Computed values

Within r²SCAN, MoO₃Rb (space group Pm3̄m, no. 221) is found to have a net magnetic moment μ of 0.0 μB per atom.
Measurements on KO4Re (I41/a) find a bulk modulus of 18 GPa. KO₄Re (space group I4₁/a, no. 88) was studied in r²SCAN+rVV10, where its bulk elastic modulus equals 30 GPa.
FeO₃Rb₂ (space group Cmcm, no. 63) was studied in r²SCAN, where its largest local moment equals 2.88 μ_B, its magnetisation μ0M equals 0.00 T and its ferromagnetic stabilization energy relative to the lowest competing magnetic order equals -149 meV per magnetic atom.
I₃La₃Mn (space group P2₁/m, no. 11) was studied in GGA-PBE, where its largest local moment equals 2.85 μ_B, its magnetisation μ0M equals 0.09 T, its absolute value of the spin polarization at EF equals 12 % and its ferromagnetic stabilization energy relative to the lowest competing magnetic order equals 5 meV per magnetic atom.
Within r²SCAN, MnN₃V₂ (space group P6̄2m, no. 189) (spin-restricted) is found to have a bulk elastic modulus of 361 GPa.
ZrFePo (space group F-43m) was studied in r²SCAN, where its formation energy from the elements equals -0.1 eV atom⁻¹.
Within HSE, Ag₂NO₃ (space group I4̄2m, no. 121) is found to have a theoretical energy gap of 2.0 eV.
B₄VW (space group P6₃mc, no. 186) was studied in r²SCAN, where its mean atomic volume equals 9 Å^3/atom.
CaN₂Zn₂ (space group Ibca, no. 73) was studied in r²SCAN, where its formation energy from the elements equals -0.4 eV atom⁻¹.
Ba2ZrTiO6 (space group Amm2) was studied in r²SCANh, where its net magnetic moment μ equals 0.0 μB per atom.
Within PBEsol+DMFT at 600 K, T′-CuLa₂O₄ (space group I4/mmm, no. 139) (double counting: following, kelvin: 600) is found to have a magnetic-ion share of the DOS at whichever edge of that gap has the smaller share of 0.0 %.
Be₂N₂Sr (space group P3̄m1, no. 164) was studied in r²SCAN+rVV10, where its bulk elastic modulus equals 145 GPa.
Within r²SCAN, La₂Sb (space group I4/mmm, no. 139) is found to have a largest local moment of 0.21 μ_B, a magnetisation μ0M of 0.10 T, an absolute value of the spin polarization at EF of 13 % and a ferromagnetic stabilization energy relative to the lowest competing magnetic order of 3 meV per magnetic atom.
Within HSE, Lu₈O₁₆Sr₃Zn (space group Pm, no. 6) is found to have a theoretical direct band gap of 5.14 eV and a theoretical density of 8.62 g cm⁻³.
Within r²SCAN+rVV10, SO2Cl2 (space group Fdd2) is found to have a theoretical density of 2.16 g cm⁻³, a decomposition energy (negative if stable) of -78 meV per atom and an atomization energy per atom of 3.15 eV atom⁻¹.
Within GGA-PBE, EuMgAu (space group Pnma) is found to have a modulus of rigidity (G) of 19 GPa and an elastic modulus (E) of 50 GPa.
Within GGA-PBEsol, F₁₂Fe₃Ga (space group R3̄c, no. 167) is found to have a largest local moment of 3.80 μ_B, a magnetisation μ0M of 0.00 T and a ferromagnetic stabilization energy relative to the lowest competing magnetic order of -209 meV per magnetic atom.
Within rev-vdW-DF2, BiMg₂Na₂Sb (space group P4mm, no. 99) is found to have a mean atomic volume of 28 Å^3/atom.
Ga₃Pt₂Zn (space group P4̄m2, no. 115) was studied in r²SCAN, where its modulus of rigidity (G) equals 19.9 GPa and its elastic modulus (E) equals 56.9 GPa.
CsO₈P₂Re (space group P3̄, no. 147) was studied in r²SCAN, where its theoretical direct band gap equals 0.54 eV.
Within GGA-PBEsol, B₂CaRu₃ (space group P6/mmm, no. 191) is found to have a theoretical density of 7.83 g cm⁻³ and a DOS at EF of 1.00 per eV per atom.
Within r²SCAN, As₂GeNi₃Sc₃ (space group P6̄2m, no. 189) is found to have a formation energy from the elements of -1.0 eV atom⁻¹.
Within GGA-PBE, Ni₃Rh₂Sb₃Sr (space group Cmcm, no. 63) is found to have a theoretical density of 7.96 g cm⁻³, a decomposition energy (negative if stable) of 37 meV per atom, an atomization energy per atom of 4.33 eV atom⁻¹ and a DOS at EF of 0.57 per eV per atom.
InNa₂Sb (space group Fm3̄m, no. 225) was studied in r²SCAN+rVV10, where its net magnetic moment μ equals 0.0 μB per atom.
AgAuI₂ (space group P4₂/m, no. 84) was studied in HSE, where its mean atomic volume equals 42 Å^3/atom.
LiMg₃MoO₅ (space group P2, no. 3) was studied in r²SCAN+U, where its theoretical direct band gap equals 3.25 eV.
Within r²SCAN, B₄CaLuRu₂ (space group Pmc2₁, no. 26) is found to have a net magnetic moment μ of 0.0 μB per atom.
In experiments on F4Pd (Fdd2), the volume is 12.57 Å³/atom (diffraction). Within r²SCAN, F₄Pd (space group Cmce, no. 64) is found to have a mean atomic volume of 12 Å^3/atom.
Within r²SCAN, LaNi4Pt (space group Cmmm) is found to have a bulk elastic modulus of 158 GPa.
F₂FeGaO₂ (space group I4₁md, no. 109) was studied in r²SCAN+U, where its net magnetic moment μ equals 0.0 μB per atom.
Within HSE, Ga₂MgO₄ (space group R3m, no. 160) is found to have a theoretical direct band gap of 4.36 eV.
CdCl₈Sr₃ (space group R3̄m, no. 166) was studied in vdW-DF3-opt2, where its formation energy from the elements equals -2.3 eV atom⁻¹.